HfMoN₂ (P6₃/mmc) (external pressure of 4 GPa) was studied in PBEsol, where its lattice constant a equals 2.927 Å, its lattice constant c equals 11.46 Å, its density equals 11.81 g/cm³, its mean distance to the nearest neighbour equals 2.196 Å and its mean distance from the Hf site to its 6 nearest neighbours equals 2.255 Å.
Ta₂NbMoCo₈ (P3m1) (+0.8% uniaxial strain parallel to [0001]) was studied in PBE, where its lattice constant a equals 4.750 Å, its lattice constant c equals 7.778 Å, its density equals 11.17 g/cm³, its mean distance to the nearest neighbour equals 2.484 Å, its shortest distance from Ta to its first shell of neighbours equals 2.733 Å and its longest distance from Ta to its first shell of neighbours equals 2.965 Å.
Within PBE, Mg14AlSb (P-6m2) (remark: doubtful: the k-mesh, or the interpolation on it, may be too coarse) is found to have a lattice constant a of 6.398 Å, a lattice constant c of 10.14 Å and a mean distance to the nearest neighbour of 3.109 Å.
Within PBEsol, wurtzite AlP (P6₃mc) is found to have a lattice constant a of 3.862 Å, a lattice constant c of 6.339 Å, a density of 2.351 g/cm³, a mean distance to the nearest neighbour of 2.367 Å and a shortest distance from Al to another atom of 2.367 Å. In experiments on AlP (cubic, F-43m), the density is 2.4 g/cm³ (300 K).
Within PBEsol, LiLa₄AuO₈ (Cmmm) is found to have a lattice constant a of 5.714 Å, a lattice constant b of 12.37 Å, a lattice constant c of 5.714 Å, a density of 7.298 g/cm³, a mean distance to the nearest neighbour of 2.219 Å and a shortest distance from Au to its first shell of neighbours of 2.008 Å. As measured, it has a = 5.762, b = 12.466, c = 5.768 Å (diffraction, on the paper's own axes).
Nd₃FeO₆ (Cmc2₁) was studied in PBE+U, where its lattice constant a equals 9.271 Å, its lattice constant b equals 11.62 Å and its lattice constant c equals 5.664 Å.
In₇GaAs₈ (Pm) (ε_biax = -0.75% in the (001) plane) was studied in LDA, where its lattice constant a equals 7.274 Å, its lattice constant b equals 4.201 Å, its lattice constant c equals 14.10 Å, its density equals 5.762 g/cm³, its mean distance to the nearest neighbour equals 2.557 Å and its shortest distance from In to its first shell of neighbours equals 2.582 Å.
Within PBE+U, GdIr₂B₂ (Fddd) is found to have a lattice constant a of 5.938 Å, a lattice constant b of 9.343 Å and a lattice constant c of 10.76 Å. In the lab, it shows a = 5.83, b = 9.275, c = 10.772 Å (diffraction, on the paper's own axes).